Simulation summary

AgTaF6 [Ia-3, #206] by r²SCAN+rVV10 → V/N 14.1 Å3/atom; vs experiment: AgTaF6 (P42/mcm): volume 14.98 Å³/atom (diffraction)
BaSrScGaSnO3 [P4/nmm], (102) surface by DFT-r2SCAN → work function 2.21 eV
Pd13Be11Ga2 [Cmmm, #65] by DFT-PBEsol → magnetization M 0.00 Bohr magnetons per atom
SrHfO3 [Pnma] by r²SCAN+rVV10 → elastic shear modulus 97 GPa, E 245 GPa; vs experiment: shear modulus 87.9 GPa (orthorhombic perovskite, ceramic, 298 K, 91% dense, ultrasonic pulse-echo), Young's modulus 219.8 GPa (polycrystal)
Y2Mg2Si2Te [R3m, #160] by r²SCAN+rVV10 → V/N 26.0 Å3/atom
B2AsPS6 [R3] by DFT-HSE06 → theoretical smallest valence-to-conduction band separation at the same k-point 3.55 eV, theoretical energy gap including spin-orbit interaction 3.18 eV
CaMgTe2 [R-3m] by DD-r²SCANH with spin-orbit coupling → lowest direct band-to-band transition energy minus band gap in DD-r2SCANH 0.96 eV
Zr4N5 [R-3m, #166] by DFT-r2SCAN → magnetization M 0.00 Bohr magnetons per atom
RaRh2P4 [I4/mmm, #139] by DFT-r2SCAN → theoretical band gap 0.00 eV
MgTi36SnSi16N18 [P-6m2] by DFT-r2SCAN → bulk modulus B 187 GPa
ZnNi3O4 [Pm-3m, #221] by r²SCAN+U → mass per unit volume 6.83 g cm⁻³
Hf3Ge2 [Cmmm, #65] by DFT-r2SCAN → ΔHf -0.47 eV per atom
NbMoAs2S4 (001) [P2_1/c, #14] by DFT-r2SCAN → work function 6.23 eV
BaSb2Te4 [Cmcm] by r²SCAN+rVV10 → V/N 35.4 Å3/atom
Fe2TcTl [Cmcm, #63] by DFT-r2SCAN → mass per unit volume 10.39 g cm⁻³, formation energy with respect to competing phases 116 meV atom⁻¹, E_coh per atom 4.30 eV per atom, density of states at the Fermi energy 0.61 per eV per atom
La3Y2Hf5N10 [C2/m] by DFT-PBEsol → Wulff-averaged surface energy 1.18 J/m^2, Wulff area fraction of the main facet family 65 %, particle flatness (Wulff model) 1.08, elongation of the equilibrium crystal habit 1.04, sphericity of the equilibrium crystal shape 0.80, ΔEf (5 nm particle) -1.630 eV per atom
KWO3 [Pm-3m, #221] by DFT-r2SCAN → magnetization M 0.00 Bohr magnetons per atom
Hf3Zr3O10Se2 (201) [Pc, #7] by r²SCAN+rVV10 → γ_surf 1.51 J/m^2
Y2MgCu2 (201) [P4/mbm, #127] by DFT-r2SCAN → γ_surf 1.12 J/m^2
ScHf7TiN11 [Cm, #8] by DFT-PBEsol → magnetization M 0.00 Bohr magnetons per atom
Zn30OTe24S5 [P1] by HSEsol → V/N 25.6 Å3/atom
Cu3N [Pm-3m, #221] by DFT-r2SCAN → magnetization M 0.00 Bohr magnetons per atom
MnAu3Sn4 [Cmce, #64] by DFT-r2SCAN → V/N 22.4 Å3/atom
Rh2Bi [Fm-3m] by DFT-r2SCAN → elastic shear modulus 39 GPa, E 107 GPa